Formula, Space group, System, Method, Remark, Result, lab value
VMoC, No. 119, -, DFT-PBEsol, -, K_0 231 GPa, -
Al₃P₂N, No. 36, -, DFT-PBE, -, orientationally averaged effective hole mass (harmonic average) 0.594 m₀; mixing energy relative to AlN and AlP in the P63mc structure 105.4 meV per atom, -
B6O, R-3m, -, DFT-PBEsol, -, minimum optical phonon frequency ω_min at the Γ point (imaginary modes negative) 370.7 1/cm; average κ_L at room temperature 238.1 W/(m·K); basal-plane (⊥ c) lattice thermal conductivity at room temperature 261.7 W/(m·K); c-axis lattice thermal conductivity at room temperature 190.7 W/(m·K); average lattice thermal conductivity of the isotopically pure crystal at room temperature 272.6 W/(m·K), -
HfB₂, No. 191, on the lattice of TiB2, SCAN, -, DOS near E_F (about ±0.2 eV) 0.087 states/eV per atom, -
kotulskite (PdTe), -, at 2 GPa, DFT-PBEsol, -, relative change in volume ΔV/V_0 -1.636 %, -
SrPd5, P6/mmm, -, DFT-PBEsol, -, D_calc 9.491 g/cc; mean nearest-neighbour (NN) spacing 2.741 Å; lattice parameter along the a axis 5.365 Å; unit cell dimension c 4.349 Å; Pd-site bond distance averaged over the first neighbor shell 2.674 Å, "density = 9.266 g/cm³ (Cu5Ca type), a = 5.383, c = 4.392 Å (diffraction)"
C15 YPt₂, -, -, LDA+SOC, -, DOS near E_F (about ±0.2 eV) 0.511 states/eV per atom, -
CuIr, No. 164, -, DFT-PBEsol, -, minimum optical phonon frequency ω_min at the Γ point (imaginary modes negative) 78.21 1/cm; phonon-induced electrical resistivity parallel to the basal plane at room temperature 11.54 μΩ·cm; phonon-limited electrical resistivity ρ_c at room temperature 10.27 μΩ·cm; electron-phonon coupling constant λ 0.336; electron mean free path at room temperature 7.038 nm, -
BN, No. 187, at 3 GPa, GW (G₀W₀@PBE), -, computed bandgap energy 5.9 eV, BN (P-6m2) at ambient pressure: optical gap = 6.04 eV (deep-UV cryogenic micro-photoluminescence of the exciton)
TiRuAgCu, I-4m2, -, DFT-PBE, -, atomic volume 15 A^3/atom, -
ilmenite-type MgGeO₃, No. 148, at 4 GPa, BLYP, -, electron effective mass m* 0.35 m₀, -
HgZn₂Se₂Te, No. 156, -, DFT-PBE, without LO-TO splitting, top zone-centre optical mode 212 1/cm, -
YCu, No. 221, on the lattice of YAg, DFT (LDA), -, DOS near E_F (about ±0.2 eV) 0.622 states/eV per atom; average v_F 5.524 10⁵ m/s, -
RuAgCu2, P4/mmm, -, MACE-MPA-0 (machine-learned potential), doubtful: the cell is unstable against strain in DFT, elastic stiffness constant C11 265.9 GPa; elastic stiffness constant C12 27.31 GPa; elastic stiffness constant C13 136.2 GPa; elastic stiffness constant C33 238.1 GPa; elastic stiffness constant C44 81.22 GPa, -
Ta₃W₃Al₂, No. 155, -, EAM (force field), -, minimum optical phonon frequency ω_min at the Γ point (imaginary modes negative) 85.01 1/cm, -
TiSiC₂, No. 115, -, PET-MAD-S 1.6 (machine-learned potential), -, formation energy per atom -0.2 eV per atom, -
VZrC₂, No. 187, -, PET-OMat-S (machine-learned potential), -, elastic stiffness constant C44 129.4 GPa; ν_H 0.350, -
TiTaNbC3, I4mm, -, MACE-MPA-0 (machine-learned potential), without LO-TO splitting, top zone-centre optical mode 658 1/cm, -
CrB-type CaSi, -, +1.6% biaxial strain in the (001) plane, DFT-PBEsol, -, minimum optical phonon frequency ω_min at the Γ point (imaginary modes negative) 140.3 1/cm; electron-phonon coupling constant λ 0.276; electron mean free path at room temperature 8.132 nm, -
ordered Cd₀.₂₅Zn₀.₇₅S, No. 8, -, PET-OMAD-S (machine-learned potential), -, arithmetic mean of the Voigt and Reuss shear moduli 28.08 GPa; Hill-averaged Young's modulus 74.43 GPa; ν_H 0.325; aggregate compressional wave velocity V_P 4.954 km/s; polycrystalline shear wave velocity 2.522 km/s; elastic-constant Debye temperature T_D 307.3 K, -
NiCuAl, P3m1, -, DFT-r2SCAN, -, DOS near E_F (about ±0.2 eV) 0.500 states/eV per atom; average v_F 5.217 10⁵ m/s, -
Cs2SnI6, Fm-3m, -, DFT-r2SCAN, -, K_0 10 GPa, -
AlBAs₂, No. 156, -, DFT-PBEsol, without LO-TO splitting, top zone-centre optical mode 623 1/cm, -
WPtSi, No. 216, -, PW91, -, DOS near E_F (about ±0.2 eV) 1.154 states/eV per atom; average v_F 2.876 10⁵ m/s, -